Computed values

With r²SCAN, we obtain for aluminum tetraoxycarbide (Cmc2_1, no. 36) (remark: signs depend on the cell's orientation) an electronic contribution to the Pockels coefficient r51 of 0.29 pm/V, an electronic contribution to the Pockels coefficient r13 of 0.29 pm/V and an electronic contribution to the Pockels coefficient r42 of -0.03 pm/V.
With HSE, we obtain for the Ba_Hf–C_O complex in monoclinic hafnia (P2_1/c, no. 14) (remark: the host may rearrange around Ba_Hf–C_O(+6); Ba_Hf–C_O(+6) may not be converged; the host may rearrange around Ba_Hf(0); the host may rearrange around C_O(+6); C_O(+6) may not be converged) a binding energy of the complex (Ba_Hf⁰ + C_O⁶⁺ → (Ba_Hf–C_O)⁶⁺, positive if bound) of 1.89 eV.
With r²SCAN, we obtain for Sr2Pd6AuSb (C2/m, no. 12) an electric field gradient Vzz at Au of -37.5 ×10²¹ V/m² and a ηQ(Au) of 0.23.
Calculations on Sr3PtAg3 (C2/m, no. 12) with r²SCAN yield an electric field gradient Vzz at Pt of 17.4 ×10²¹ V/m² and a ηQ(Pt) of 0.47.
With r²SCAN, we obtain for Au-197 Mossbauer data on MnPdCuAu (I-4m2, no. 119) an Au quadrupole splitting of 1.09 mm/s, an electric field gradient Vzz at Au of 10.3 ×10²¹ V/m² and a ηQ(Au) of 0.00.
Calculations on Li5VO4 (P-1) with r²SCAN + spin-orbit coupling yield a magnetic anisotropy energy density of 0.072 MJ/m³ and an E_MCA of 0.037 meV per magnetic atom.
Calculations on Er2Co7B3 (P6/mmm) with r²SCAN yield a ρ × λ (worst axis) of 31.5 ×10⁻¹⁶ Ω m² and a spin polarization of the current of 24 %.
With r²SCAN + spin-orbit coupling, we obtain for Zr3CoAl3Ge2 (P-62m, no. 189) a μ_orb of Zr (spins ∥ c) of -0.012 Bohr magnetons and a Zr orbital moment for magnetization along the a axis of -0.005 Bohr magnetons.
With r²SCAN, we obtain for Ni2Ru2Ir (P21/m) an electric field gradient Vzz at Ir of 3.10 ×10²¹ V/m², a ηQ(Ir) of 0.35, an absolute value of the nuclear quadrupole coupling constant of iridium of 61.1 MHz and a maximum iridium nuclear quadrupole resonance (NQR) frequency of 31.2 MHz.
Calculations on electrons in Sr6TiO8 (Fm-3m) with HSE06 + spin-orbit coupling yield a Seebeck coefficient at 300 K and a carrier concentration of 1e+18 cm⁻³ of -423 μV K⁻¹, a Seebeck coefficient at 300 K and a carrier concentration of 1e+19 cm⁻³ of -230 μV K⁻¹, a Seebeck coefficient at 300 K and a carrier concentration of 1e+20 cm⁻³ of -85 μV K⁻¹ and a Seebeck coefficient at 300 K and a carrier concentration of 1e+21 cm⁻³ of -76 μV K⁻¹.
Calculations on the point defect Va_Cr⁰ in L21 Ru2CrSn (in the chromium-rich limit) with r²SCAN yield an unrelaxed formation energy E_f of 3.00 eV.
Calculations on Tm(OH)2Cl (P2_1/m, no. 11) (absolute temperature 300 K) with r²SCAN+rVV10 yield a heat-capacity-weighted phonon–phonon linewidth in per cent of frequency of 1.8.
Calculations on EuAgAs (P6_3/mmc, no. 194) with r²SCAN+U yield a paramagnetic Curie–Weiss temperature of -3.6 K. In experiments on EuAgAs (P63/mmc), the Curie-Weiss temperature is 10.4 K (roughly, in the basal plane, from the magnetic susceptibility, on a single crystal).
Calculations on YS2 (P21/c) with r²SCAN yield a hole polaron effective mass of 0.51 m₀.
With r²SCAN, we obtain for Pd5PtZn4 (P4/mmm) an electric field gradient Vzz at Pt of -6.74 ×10²¹ V/m² and a ηQ(Pt) of 0.00.
Calculations on La on Ba's site in BaSc2Si3O10 (P21/m) (in the growth that favours it most) with r²SCAN with HSE06 band edges yield a defect formation energy ΔHD,q (q = +1, EF = EV) of -3.63 eV, a defect formation energy ΔHD,q (q = 0, EF = EV) of 1.89 eV and a defect formation energy ΔHD,q (q = -1, EF = EV) of 7.85 eV.
With r²SCAN+rVV10 shifted to the HSE06 gap, we obtain for RbCuMgCl6 (C2, no. 5) an absorption coefficient at 589 nm from direct transitions of 48 per μm.
Calculations on Sc2TeS2 (Immm, no. 71) with r²SCAN+rVV10 yield a specific heat c at T = 300 K of 0.409 kJ/(kg K).
Calculations on Ir-193 Mossbauer data on YIr2Al10 (Cmcm, no. 63) with r²SCAN yield an Ir quadrupole splitting of 0.57 mm/s, an electric field gradient Vzz at Ir of 3.28 ×10²¹ V/m² and a ηQ(Ir) of 0.87.
With r²SCAN, we obtain for the 197Au Mössbauer spectrum of HfAgAu (I4mm) an Au quadrupole splitting of -0.65 mm/s, an electric field gradient Vzz at Au of -6.12 ×10²¹ V/m² and a ηQ(Au) of 0.00.
With r²SCAN + spin-orbit coupling, we obtain for Ti2Sb (P4/nmm, no. 129) a magnetic anisotropy energy density of 0.22 MJ/m³ and an E_MCA of 0.078 meV per magnetic atom.
With r²SCAN, we obtain for Sc2Mg2PtAuZn2 (P-4m2, no. 115) an electric field gradient Vzz at Au of -1.50 ×10²¹ V/m², a ηQ(Au) of 0.00, an absolute value of the nuclear quadrupole coupling constant of gold of 19.9 MHz and a maximum gold nuclear quadrupole resonance (NQR) frequency of 9.95 MHz.
With r²SCAN, we obtain for Sr2RhTiO6 (Fm-3m, no. 225) a Curie transition temperature of 209 K, a mean-field estimate of the ordering temperature of 309 K, a paramagnetic Curie–Weiss temperature of 309 K and a width of the magnon spectrum of 225 meV.
Calculations on Ir-193 Mossbauer data on Hf3IrCu2 (P-3m1, no. 164) with r²SCAN yield an Ir quadrupole splitting of 0.89 mm/s, an electric field gradient Vzz at Ir of 5.78 ×10²¹ V/m² and a ηQ(Ir) of 0.00.